DFT results

At the r²SCAN level, a C-on-N substitution (site 2 of 2) in Al1 Ga2 N3 (space group Immm) (16.7% C-doped) shows a calculated largest spacing between adjacent energy levels near the Fermi level of 0.765 eV and a calculated E_LUMO − E_HOMO of 0.000 eV. Experimentally, Al1 Ga2 N3 (alloy, P63mc) has a band gap of 4.09 eV (film, photoluminescence peak).
At the mBJ level, a neutral Te vacancy defect in Cd3 Se2 Te1 (space group Cmc2₁) (36-atom supercell) shows a calculated largest spacing between adjacent energy levels near the Fermi level of 1.951 eV and a calculated E_LUMO − E_HOMO of 1.951 eV.
At the GGA-PBE level, a S-on-Se substitution (site 4 of 7) in a sheet of ordered PtSe₁.₇₅Te₀.₂₅ (site fraction 1/14) shows a calculated largest spacing between adjacent energy levels near the Fermi level of 0.206 eV and a calculated E_LUMO − E_HOMO of 0.206 eV.
According to vdW-DF-C09, a neutral Al vacancy (site 1 of 6) in Al6P5As (space group P3m1) (48-atom cell) (remark: doubtful: the moment doesn't fit the electron count, so bands are partly filled on this k-mesh) has a calculated largest spacing between adjacent energy levels near the Fermi level of 0.893 eV and a calculated E_LUMO − E_HOMO of 0.000 eV.
At the PBE0 level, a Hf-on-Nb substitution in N-phase sodium niobate (site fraction 1/6) shows a calculated largest spacing between adjacent energy levels near the Fermi level of 3.665 eV, a calculated E_LUMO − E_HOMO of 0.566 eV and a largest local magnetic moment (spin contribution) of 0.169 Bohr magnetons. Measurements on undoped NaNbO3 (Pbcm) find a band gap of 3.48 eV.
At the RPBE level, ordered Sn₀.₅Si₀.₅O₂ (space group Pc) shows a calculated largest spacing between adjacent energy levels near the Fermi level of 2.889 eV and a calculated E_LUMO − E_HOMO of 2.889 eV.
At the HSE06+D3(BJ) level, Li4SiO4 (space group P-1) shows a calculated largest spacing between adjacent energy levels near the Fermi level of 6.523 eV and a calculated E_LUMO − E_HOMO of 6.523 eV.
According to optB86b-vdW, a P-on-Se substitution (site 1 of 2) in Mo4 S3 Se2 Te3 (space group Cm) (12.5% P-doped) has a calculated largest spacing between adjacent energy levels near the Fermi level of 0.408 eV and a calculated E_LUMO − E_HOMO of 0.000 eV.
According to HSE06@PBE, a neutral Se vacancy (site 2 of 2) in Cd2SeTe (space group P2) (24-atom cell) has a calculated largest spacing between adjacent energy levels near the Fermi level of 1.534 eV and a calculated E_LUMO − E_HOMO of 1.534 eV.
At the mBJ level, Ga3AlP2As2 (space group Pmm2) shows a calculated largest spacing between adjacent energy levels near the Fermi level of 2.041 eV and a calculated E_LUMO − E_HOMO of 2.041 eV.
According to PBEsol+D3(BJ), neutral O in an interstitial position in rock salt barium sulfide (space group Fm3̄m) (32-atom supercell) has a calculated largest spacing between adjacent energy levels near the Fermi level of 2.087 eV and a calculated E_LUMO − E_HOMO of 2.087 eV. Measurements on undoped BaS (rock salt, Fm-3m) find a band gap of 3.78 eV (indirect).
According to LDA, a neutral N vacancy defect in zinc blende indium nitride (32-atom supercell) has a calculated largest spacing between adjacent energy levels near the Fermi level of 1.070 eV and a calculated E_LUMO − E_HOMO of 0.000 eV. When undoped InN (zincblende, F-43m) is measured, the band gap is 0.61 eV (direct).
At the HSE06@PBE level, a neutral Te vacancy defect (site 1 of 4) in Mo1 Se1 Te1 (space group Cm) (24-atom supercell) shows a calculated largest spacing between adjacent energy levels near the Fermi level of 0.779 eV and a calculated E_LUMO − E_HOMO of 0.779 eV.
At the PBE0@PBE level, an As-on-P substitution (site 2 of 6) in ordered In₀.₅Ga₀.₅P (space group Cm) (site fraction 1/18) shows a calculated largest spacing between adjacent energy levels near the Fermi level of 1.775 eV and a calculated E_LUMO − E_HOMO of 1.775 eV. When In0.5Ga0.5P (phase not stated) is measured, the band gap is 1.83 eV (p-type).
At the r2SCAN+D3(BJ) level, a neutral Te vacancy (site 1 of 3) in Sb4SeTe5 (space group P-1) (30-atom cell) shows a calculated largest spacing between adjacent energy levels near the Fermi level of 0.325 eV and a calculated E_LUMO − E_HOMO of 0.325 eV.
At the GGA-PBEsol level, a B-on-Ge substitution (4-fold site) in ordered Ge₂.₅Si₀.₅N₄ (space group R3̄m) (site fraction 1/10) shows a calculated largest spacing between adjacent energy levels near the Fermi level of 2.133 eV and a calculated E_LUMO − E_HOMO of 0.000 eV.